Al2W3O12 (Pbcn) by rVV10 => lattice parameter along the a axis 12.665 angstrom, b lattice parameter 9.164 angstrom, c-axis lattice parameter 9.238 angstrom
hexagonal NbAu₂ intermetallic (P6/mmm) by revPBE => volume per atom 17.8 Å³/atom; vs lab value: volume 16.89 Å³/atom (diffraction)
monoclinic boron carbide (Cm) by r2SCAN+rVV10 => volume per atom 7.2 Å³/atom
zincblende zinc selenide by rev-vdW-DF2 => formation energy from the elements -0.69 eV per atom; vs lab value: formation enthalpy -163 kJ/mol (298 K)